| compound | space group | case | method | remark | result | lab value |
|---|---|---|---|---|---|---|
| La3TeS2 | P-3m1 | - | r2SCAN | - | resistivity from phonons at 300 K (in the basal plane) 44.87 μΩ cm; resistivity from phonons at 300 K (along c) 44.65 μΩ cm; electron-phonon coupling constant λ 0.468; electrons' mean free path at 300 K 4.701 nm | - |
| MoPtNi2 | I-4m2 | - | r2SCAN | - | resistivity from phonons at 300 K (in the basal plane) 18.07 μΩ cm; resistivity from phonons at 300 K (along c) 55.60 μΩ cm; electron-phonon coupling constant λ 0.357; electrons' mean free path at 300 K 4.598 nm | - |
| ZrNi2Si2 | I4/mmm | - | PBEsol | - | resistivity from phonons at 300 K (in the basal plane) 15.42 μΩ cm; resistivity from phonons at 300 K (along c) 8.601 μΩ cm; electron-phonon coupling constant λ 0.281; electrons' mean free path at 300 K 8.666 nm | - |
| LaGa6Si | P4/mmm | - | r2SCAN | - | resistivity from phonons at 300 K (in the basal plane) 17.30 μΩ cm; resistivity from phonons at 300 K (along c) 89.84 μΩ cm; electron-phonon coupling constant λ 0.826; electrons' mean free path at 300 K 5.085 nm | - |
| NbV3CN3 | P3m1 | - | r2SCAN | - | resistivity from phonons at 300 K (in the basal plane) 21.25 μΩ cm; resistivity from phonons at 300 K (along c) 152.9 μΩ cm; electron-phonon coupling constant λ 0.292; electrons' mean free path at 300 K 6.000 nm | - |
| LaYSeS | R3m | - | r2SCAN | - | resistivity from phonons at 300 K (in the basal plane) 26.67 μΩ cm; resistivity from phonons at 300 K (along c) 73.57 μΩ cm; electron-phonon coupling constant λ 0.348; electrons' mean free path at 300 K 7.153 nm | - |
| ordered Mg0.2Zn0.8 | I4/m | - | r2SCAN | - | resistivity from phonons at 300 K (in the basal plane) 9.783 μΩ cm; resistivity from phonons at 300 K (along c) 10.20 μΩ cm; electron-phonon coupling constant λ 0.774; electrons' mean free path at 300 K 8.133 nm | - |
| BaInGe | P3m1 | - | r2SCAN | - | resistivity from phonons at 300 K (in the basal plane) 79.23 μΩ cm; resistivity from phonons at 300 K (along c) 108.3 μΩ cm; electron-phonon coupling constant λ 0.830; electrons' mean free path at 300 K 3.185 nm | - |
| La2Y2Pt2O | I4/mmm | - | r2SCAN | - | resistivity from phonons at 300 K (in the basal plane) 40.03 μΩ cm; resistivity from phonons at 300 K (along c) 67.74 μΩ cm; electron-phonon coupling constant λ 0.459; electrons' mean free path at 300 K 4.546 nm | - |
| HfLi2 | P6/mmm | - | r2SCAN | - | resistivity from phonons at 300 K (in the basal plane) 43.02 μΩ cm; resistivity from phonons at 300 K (along c) 22.82 μΩ cm; electron-phonon coupling constant λ 0.592; electrons' mean free path at 300 K 5.838 nm | - |
| BaMg2AgAl | I4mm | - | r2SCAN | - | resistivity from phonons at 300 K (in the basal plane) 49.47 μΩ cm; resistivity from phonons at 300 K (along c) 26.31 μΩ cm; electron-phonon coupling constant λ 0.462; electrons' mean free path at 300 K 6.804 nm | - |
| Hf3ZrV2N6 | P-6m2 | lattice fixed to that of Hf3ZrNb2N6 | r2SCAN | doubtful | resistivity from phonons at 300 K (in the basal plane) 184.7 μΩ cm; resistivity from phonons at 300 K (along c) 187.2 μΩ cm; electron-phonon coupling constant λ 1.187; electrons' mean free path at 300 K 1.013 nm | - |
| In | I4/mmm | +2% uniaxial strain along [001], other dimensions held | r2SCAN | - | resistivity from phonons at 300 K (in the basal plane) 10.91 μΩ cm; resistivity from phonons at 300 K (along c) 11.18 μΩ cm; electron-phonon coupling constant λ 1.224; electrons' mean free path at 300 K 7.223 nm | unstrained In (I4/mmm): resistivity = 8.33 μΩ cm (in the basal plane, 298 K), electron–phonon coupling constant = 0.69 (by McMillan's formula, inverted McMillan formula from Tc and the Debye temperature); unstrained In (tetragonal, I4/mmm): resistivity = 8 μΩ cm (single crystal, along c, 298 K) |
| Ti4GaGe | P4/mmm | lattice fixed to that of V4GaGe | r2SCAN | - | resistivity from phonons at 300 K (in the basal plane) 46.89 μΩ cm; resistivity from phonons at 300 K (along c) 40.34 μΩ cm; electron-phonon coupling constant λ 0.367; electrons' mean free path at 300 K 4.169 nm | - |
| Zr4InO2S | P-6m2 | - | r2SCAN | - | resistivity from phonons at 300 K (in the basal plane) 168.8 μΩ cm; resistivity from phonons at 300 K (along c) 164.8 μΩ cm; electron-phonon coupling constant λ 1.081; electrons' mean free path at 300 K 1.528 nm | - |
| V4SnB2Se | P-6m2 | - | r2SCAN | - | resistivity from phonons at 300 K (in the basal plane) 27.07 μΩ cm; resistivity from phonons at 300 K (along c) 60.94 μΩ cm; electron-phonon coupling constant λ 0.312; electrons' mean free path at 300 K 5.400 nm | - |
| ScIr2Al3 | P6/mmm | lattice fixed to that of YIr2Al3 | r2SCAN | - | resistivity from phonons at 300 K (in the basal plane) 59.34 μΩ cm; resistivity from phonons at 300 K (along c) 15.56 μΩ cm; electron-phonon coupling constant λ 0.893; electrons' mean free path at 300 K 4.952 nm | - |
| TaAg | P4/mmm | - | r2SCAN | - | resistivity from phonons at 300 K (in the basal plane) 12.90 μΩ cm; resistivity from phonons at 300 K (along c) 28.06 μΩ cm; electron-phonon coupling constant λ 0.630; electrons' mean free path at 300 K 4.984 nm | - |
| Sr2AgMg | P4/mmm | lattice fixed to that of Sr2AgZn | r2SCAN | - | resistivity from phonons at 300 K (in the basal plane) 18.79 μΩ cm; resistivity from phonons at 300 K (along c) 21.23 μΩ cm; electron-phonon coupling constant λ 0.432; electrons' mean free path at 300 K 7.121 nm | - |
| La2Rh3Au | R-3m | on the lattice of La2Rh3Ni | r2SCAN | - | resistivity from phonons at 300 K (in the basal plane) 36.86 μΩ cm; resistivity from phonons at 300 K (along c) 35.23 μΩ cm; electron-phonon coupling constant λ 0.480; electrons' mean free path at 300 K 3.962 nm | - |
| MgPd5Se | P4/mmm | lattice fixed to that of MgPd5Te | r2SCAN | - | resistivity from phonons at 300 K (in the basal plane) 40.35 μΩ cm; resistivity from phonons at 300 K (along c) 24.11 μΩ cm; electron-phonon coupling constant λ 0.304; electrons' mean free path at 300 K 8.728 nm | - |
| HfNb2Ti3N6 | P312 | - | r2SCAN | - | resistivity from phonons at 300 K (in the basal plane) 49.24 μΩ cm; resistivity from phonons at 300 K (along c) 39.28 μΩ cm; electron-phonon coupling constant λ 0.663; electrons' mean free path at 300 K 2.659 nm | - |
| TiNbSnC | P63mc | - | r2SCAN | - | resistivity from phonons at 300 K (in the basal plane) 21.03 μΩ cm; resistivity from phonons at 300 K (along c) 63.11 μΩ cm; electron-phonon coupling constant λ 0.568; electrons' mean free path at 300 K 5.262 nm | - |
| TiHfSb | I4mm | - | r2SCAN | - | resistivity from phonons at 300 K (in the basal plane) 74.28 μΩ cm; resistivity from phonons at 300 K (along c) 43.80 μΩ cm; electron-phonon coupling constant λ 0.435; electrons' mean free path at 300 K 2.796 nm | - |
| Ti4AgAl3 | I4/mmm | - | r2SCAN | - | resistivity from phonons at 300 K (in the basal plane) 22.42 μΩ cm; resistivity from phonons at 300 K (along c) 104.4 μΩ cm; electron-phonon coupling constant λ 0.476; electrons' mean free path at 300 K 4.882 nm | - |
| SrCuIn2Ge | I4mm | lattice fixed to that of SrAuIn2Ge | PBEsol | - | resistivity from phonons at 300 K (in the basal plane) 11.52 μΩ cm; resistivity from phonons at 300 K (along c) 43.11 μΩ cm; electron-phonon coupling constant λ 0.256; electrons' mean free path at 300 K 16.39 nm | - |
| ZrHfAlC | P-3m1 | - | r2SCAN | - | resistivity from phonons at 300 K (in the basal plane) 14.02 μΩ cm; resistivity from phonons at 300 K (along c) 61.11 μΩ cm; electrons' mean free path at 300 K 9.871 nm | - |
| CaPt3Si | I4mm | - | r2SCAN | - | resistivity from phonons at 300 K (in the basal plane) 18.11 μΩ cm; resistivity from phonons at 300 K (along c) 16.13 μΩ cm; electron-phonon coupling constant λ 0.154; electrons' mean free path at 300 K 20.05 nm | - |
| Mg4Pt2GaSi | P-6m2 | - | r2SCAN | - | resistivity from phonons at 300 K (in the basal plane) 5.102 μΩ cm; resistivity from phonons at 300 K (along c) 151.4 μΩ cm; electron-phonon coupling constant λ 0.172; electrons' mean free path at 300 K 27.63 nm | - |
| YTi3Al8 | R3m | - | r2SCAN | doubtful | resistivity from phonons at 300 K (in the basal plane) 45.03 μΩ cm; resistivity from phonons at 300 K (along c) 50.90 μΩ cm; electron-phonon coupling constant λ 0.169; electrons' mean free path at 300 K 7.510 nm | - |
| BaAuGa3 | I4mm | - | r2SCAN | - | resistivity from phonons at 300 K (in the basal plane) 19.40 μΩ cm; resistivity from phonons at 300 K (along c) 33.47 μΩ cm; electron-phonon coupling constant λ 0.559; electrons' mean free path at 300 K 6.856 nm | - |
| Ti4InGeN2 | P-6m2 | - | r2SCAN | - | resistivity from phonons at 300 K (in the basal plane) 27.17 μΩ cm; resistivity from phonons at 300 K (along c) 64.04 μΩ cm; electron-phonon coupling constant λ 0.467; electrons' mean free path at 300 K 4.991 nm | - |